r2SCAN meta-GGA gives RuO2 in P42/mnm (+0.5% biaxial strain in the (110) plane) an a of 4.489 angstrom, a unit-cell edge length c of 3.128 angstrom, a crystal density of 7.011 g/cc, an average nearest-neighbor distance of 1.940 angstrom, a shortest Ru–neighbor distance in the first coordination shell of 1.934 angstrom and a maximum first-shell Ru–neighbour separation r_max of 1.996 angstrom. Measurements on unstrained RuO2 (P42/mnm) find a = 4.49, c = 3.106 Å. Measurements on unstrained RuO2 (tetragonal, P42/mnm) find a density of 6.97 g/cm³ (relative density).

DFT (PBEsol) gives silicon in Pm-3m (+0.75% biaxial strain in the (001) plane) a maximum first-shell Si–neighbour separation r_max of 2.536 angstrom.

PET-OMat-S (machine-learned potential) predicts that La2YBiTe2 in Imm2 (-1.2% uniaxial strain along [001]) has a volume of 33.4 Å³ per atom.

r²SCAN+rVV10 gives HfZrTiSe6 in P312 an a of 6.417 angstrom, a unit-cell edge length c of 6.161 angstrom, a crystal density of 5.981 g/cc and an average nearest-neighbor distance of 2.603 angstrom.

HSE06 hybrid DFT gives AuCo2In3Ni4 in Pm (-0.75% biaxial strain in the (001) plane) an average DOS within approximately ±0.2 eV of the Fermi level of 0.325 states/eV per atom, a spin polarisation near the Fermi level of -12.12 % and a largest on-site spin moment of 2.251 μB.

HLE17 predicts that Al5As4InP2 in P3m1 (-1.5% biaxial strain in the (0001) plane, other dimensions held) has an onset energy of strong light absorption (abs. coeff. 10/μm) of 2.981 eV, a reflectance (589 nm) of 25.31 %, a refractive index n (λ = 589 nm) of 3.022, an optical constant k at λ = 589 nm of 0.099, a refractive index n (λ = 193 nm) of 1.913 and an optical constant k at λ = 193 nm of 2.611.

r2SCAN meta-GGA predicts that Bi3O16SbV4 in P2 (-0.8% biaxial strain in the (100) plane) has an a of 5.047 angstrom, a lattice constant b of 11.90 angstrom, a unit-cell edge length c of 5.256 angstrom, a crystal density of 6.354 g/cc, an average nearest-neighbor distance of 1.819 angstrom and a shortest V–neighbor distance in the first coordination shell of 1.669 angstrom.

DFT (PBEsol) gives Ag2S3SnTeZn in Cm (Cm order with 67% unlike pairs) a volume of 24.2 Å³ per atom.

DFT (PBEsol) gives Co5Pd in P4/mmm (+3% biaxial strain in the (110) plane) a lattice strain perpendicular to the (110) planes of -3.609 %.

DFT (PBEsol) predicts that SrFe2O6 in P63/mcm (remark: not the ground state) has a computed band gap Eg of 0.17 eV.

r2SCAN meta-GGA gives Ba2IrO6 in Fm-3m a volume of 15.2 Å³ per atom.

r2SCAN meta-GGA predicts that AlFe5Ni6 in Immm (+0.75% uniaxial strain along [001]) has a net magnetization of 1.43 Bohr magnetons per atom.

r2SCAN meta-GGA predicts that Ge2S3Te in C2 (+1% uniaxial strain along [010]) has an electron band mass of 0.80 mₑ.

r2SCAN meta-GGA gives CaGaPt2Y in Imm2 a volume of 20.8 Å³ per atom.

PBEsol+D3(BJ) gives Br8C10 in P2_1/c (remark: doubtful: it includes the strain energy of another functional's geometry) an E_form of 0.12 eV atom⁻¹.

GFN1-xTB (tight binding) gives S3Zr2 in C2/m (-1.5% uniaxial strain along [100]) an average DOS within approximately ±0.2 eV of the Fermi level of 2.700 states/eV per atom, an E(ε) − E(0) of 0.783 meV per atom and a uniaxial stress σ (positive in tension) of -0.874 GPa.

r2SCAN meta-GGA predicts that BaFe2O5Sm in P4/mmm has an E_form of -2.46 eV atom⁻¹.

r2SCAN meta-GGA predicts that BiLiMnO in Pmma has a largest on-site spin moment of 3.449 μB.

r2SCAN meta-GGA predicts that SrB2S4 in I4/m has a volume of 19.5 Å³ per atom. In experiments on SrB2S4 (R-3), the volume is 21.93 Å³/atom (diffraction).

DFT-LDA predicts that As2SbSn4 in Fmm2 has an average DOS within approximately ±0.4 eV of the Fermi level of 0.363 states/eV per atom.

r2SCAN meta-GGA gives In4Sb3Se in Cmmm an average DOS within approximately ±0.2 eV of the Fermi level of 0.486 states/eV per atom.

DFT (PBEsol) predicts that Na2LaReN4 in I-4 has an E_form of -0.64 eV atom⁻¹.

TPSS gives 15R-zinc sulfide in R3m (+1.5% biaxial strain in the (0001) plane) a computed band gap Eg of 2.24 eV. In the lab, unstrained ZnS (phase not stated) shows a band gap of 3.7 eV (bulk).

r2SCAN meta-GGA gives Co3Ru2Si10 in R-3m (at 2.5 GPa) a relative volume change of -1.249 %.